Simulation summary

cubic AlTl2NaF6 (Fm-3m), neutral vacant Al site, 40-atom cell / r2SCAN meta-GGA / net μ_spin per cell 1 μ_B
(11-20)-oriented trigonal Ge3Si2C surface (P3m1), 7.4 Å film / r2SCAN meta-GGA / average DOS within approximately ±0.2 eV of the Fermi level 0.211 states/eV per atom
W2RuNi (P4/mmm), Cu substituting for Ni, 1 in 8 / HSE06 hybrid DFT / substitution energy E_sub 0.66 eV
SnHf2S5Se, neutral Se-on-S antisite defect (site 2 of 5) in a sheet, 27-atom cell, from the pure elements / HSE06 hybrid DFT / formation energy E_f 0.15 eV
(100)-oriented orthorhombic Ga5Co2La surface (Immm), 7.9 Å film / r2SCAN meta-GGA / calculated band gap 0.00 eV
orthorhombic Al2AuCa (Cmcm), In-for-Al substitution, 1 in 16 / GGA-PBEsol / substitution energy E_sub 0.12 eV
rhombohedral Hg2CdMgTe4 (R3m), Al-for-Cd substitution, 1 in 4 / r2SCAN+rVV10 (remark: doubtful) / substitution energy E_sub 0.75 eV
Ti6Ni7 (R-3m), (10-11) surface, 12.1 Å film / r2SCAN+rVV10 / average DOS within approximately ±0.2 eV of the Fermi level 1.193 states/eV per atom
(100)-oriented orthorhombic NiPt2Ta surface (Pmmn), 4.4 Å film / r2SCAN+rVV10 / average DOS within approximately ±0.2 eV of the Fermi level 0.894 states/eV per atom
monoclinic ScTe3 (P21/m) / rev-vdW-DF2 / volume per atom 28.0 Å³/atom
tetragonal InCr2Te4 (I41/amd), Ni-for-Cr substitution, 1 in 8 / GGA-PBEsol (remark: doubtful) / substitution energy E_sub -0.02 eV
Ti2Ru3RhAl2 (Pmm2), Ni substituting for Ru (next to 2 Al, 2 Rh, 4 Ru and 6 Ti), 1 in 12 / r2SCAN meta-GGA / lattice parameter a 3.037 Å / unit cell dimension b 4.264 Å / cell length c 8.520 Å / average distance from the dopant site to its 14 nearest neighbors 2.795 Å / relative variation of the volume per atom -0.425 %
monoclinic CdAgKS2 (P2/c), neutral vacant K site, 30-atom cell, from the pure elements / HSE06 hybrid DFT (remark: doubtful: it includes the strain energy of another functional's geometry) / formation energy E_f 3.90 eV
(110)-oriented tetragonal SnPtSc2 surface (P4/mmm), 6.9 Å film / GGA-PBEsol / surface energy 1.02 J m⁻²
(10-11)-oriented rhombohedral Al2HfSc4 surface (R-3m), 8.2 Å film / HSE06 hybrid DFT / average DOS within approximately ±0.2 eV of the Fermi level 0.888 states/eV per atom
monoclinic Al6AsSb5 (C2) / PET-MAD-S 1.6 (machine-learned potential) / wavenumber of the lowest-lying optical phonon at the Brillouin zone centre (negative if imaginary) 64.94 cm-1
(100)-oriented monoclinic Ni8PtCo4 surface (C2/m), 7.8 Å film / HSE06 hybrid DFT (remark: doubtful: it includes the strain energy of another functional's geometry) / surface energy 1.76 J m⁻²
HfZr4Al (Amm2) / PET-OMAD-S (machine-learned potential) / B_0 97 GPa
(100)-oriented orthorhombic Al3Pt surface (Pnma), 6.8 Å film / GGA-PBEsol / mean distance to the closest neighbouring atom 2.492 Å / distance between the top and bottom atomic planes of the slab 5.869 Å / smallest interatomic separation 2.483 Å
(110)-oriented tetragonal Ag4HfMg5 surface (P4/mmm), 6.7 Å film / PET-OMAD-S (machine-learned potential) / surface energy 1.00 J m⁻²
CuPN2 (I-42d), Rh substituting for P, 6.25% Rh / GGA-PBEsol / calculated width of the largest electronic gap close to E_F 1.032 eV / calculated energy separation between the highest filled and lowest empty states 0.454 eV
BaSrPo2 (P4/mmm) / HSE06 hybrid DFT / calculated band gap 2.14 eV
triclinic Al3Ga4As7 (P1), Sn-for-Al substitution (site 2 of 2), 1 in 6 / HSE06 hybrid DFT / calculated width of the largest electronic gap close to E_F 1.425 eV / calculated energy separation between the highest filled and lowest empty states 0.000 eV
(100)-oriented monoclinic NiZr4S8 surface (C2/m), 4.2 Å film / r2SCAN meta-GGA / WF 4.97 eV
tetragonal NbTa7 (I4/mmm) / HSE06 hybrid DFT / average DOS within approximately ±0.2 eV of the Fermi level 1.102 states/eV per atom
orthorhombic Bi2In2CuAg (F222), neutral Bi-on-Ag antisite defect, 36-atom cell, from the pure elements / HSE06 hybrid DFT (remark: doubtful: it includes the strain energy of another functional's geometry) / formation energy E_f 0.96 eV
monoclinic GaYO3 (C2/c), S-for-O substitution (site 1 of 3), 1 in 24 / HSE06 hybrid DFT / lattice parameter a 10.32 Å / unit cell dimension b 9.618 Å / cell length c 5.651 Å / average distance from the dopant site to its nearest neighbor 2.151 Å / relative variation of the volume per atom 2.954 %
tetragonal Cu2GdSi2 (I4/mmm) / TM / average DOS within approximately ±0.2 eV of the Fermi level 0.250 states/eV per atom / spin polarization around the Fermi energy -3.60 % / maximum spin magnetic moment on a single atom 6.786 μ_B; vs lab value: ordered moment = 7.2 μB (for Gd, give or take 0.4, at 2 K)
cubic Al7Ni (Fm-3m), Si-for-Al substitution (next to 12 Al), 1 in 28 / PET-OMat-S (machine-learned potential) / substitution energy E_sub 0.23 eV
trigonal Pt2Ir (P-3m1) / DFT-LDA (remark: doubtful: it includes the strain energy of another functional's geometry) / formation energy 0.07 eV per atom
orthorhombic Ti4C3O (Cmmm), neutral vacant Ti site (next to 4 C and 2 O), 32-atom cell / r2SCAN+D3(BJ)-ATM / average DOS within approximately ±0.4 eV of the Fermi level 0.253 states/eV per atom
(010)-oriented monoclinic BiAuO2 surface (P21/m), 10.9 Å film / HSE06 hybrid DFT / conduction band minimum below the vacuum level 3.14 eV